Computed values

hybrid DFT (HSE06) gives a cobalt-for-bismuth substitution in eulytite (Bi4Si3O12) (1 of 8 replaced) a computed E_gap (HOMO-LUMO) of 2.493 eV, a M_tot per cell of 4 Bohr magnetons and a largest local magnetic moment (spin contribution) of 3.010 Bohr magnetons.
DFT-PBEsol predicts that trigonal Ti6Pb2O (P-3m1) has a mean density of states in a window of roughly ±0.4 eV centred on EF of 1.053 states/eV per atom.
DFT (r2SCAN) gives an arsenic-for-germanium substitution (site 2 of 2) in orthorhombic Si2CGe (Cmm2) (25% As doping) a mean density of states in a window of roughly ±0.4 eV centred on EF of 0.129 states/eV per atom.
r2SCAN+rVV10 predicts that FeRh5Ga4 (P4/mmm) has a mean density of states in a window of roughly ±0.2 eV centred on EF of 0.373 states/eV per atom, a spin polarization P close to the Fermi level of -24.33 % and a largest local magnetic moment (spin contribution) of 3.421 Bohr magnetons.
DD-RSH-CAM gives zinc blende GaN (F-43m) a power reflection coefficient at 589 nm of 14.47 %, an index of refraction at 589 nm of 2.228, an optical extinction coefficient at a wavelength of 589 nm of 0.000, an index of refraction at 193 nm of 2.599 and an optical extinction coefficient at a wavelength of 193 nm of 0.405. In the lab, it shows a refractive index of 2.3 (zincblende, at 1550 nm).
DFT (r2SCAN) gives tetragonal RbMoPO5Cl (P4/nmm) a largest local magnetic moment (spin contribution) of 0.889 Bohr magnetons. Measurements on it find an ordered moment of 0.53 μB (for Mo, 1.5 K, neutron powder diffraction).
DD-RSH-CAM predicts that an iodine-for-tellurium substitution (next to 6 Li and 3 Na) in hexagonal NaLiTe (P-62m) (1 of 9 replaced) (remark: doubtful) has a M_tot per cell of 1 Bohr magnetons.
DFT-PBEsol predicts that monoclinic Sn4Ge2PbSi (Cm) has a volume per atom of 30.4 Å3/atom.
PBEsol+DMFT predicts that a neutral missing barium atom in cubic Ba2TiTaO6 (Fm-3m) (40-site supercell) has a largest long-lived d-shell local moment in the paramagnetic state of 0.251 Bohr magnetons and a max. instantaneous d moment of 1.235 Bohr magnetons.
HISS+SOC gives CsRbAg6Te4 (C2/m) a volume per atom of 39.2 Å3/atom.
DFT (r2SCAN) gives nickel at a substitutional site (site 1 of 2) in 4H hexagonal Ag (1 of 36 replaced) a mean distance between the dopant and its 12 nearest neighbours of 2.840 Å and a lattice volume change on a per-atom basis of -1.149 %.
MACE-MPA-0+D3(BJ) (machine-learned potential) predicts that the monoclinic AgZnGaTe3(010) surface (Cm) (thickness t = 8.7 Å) has a surface energy γ of 0.38 J/m^2.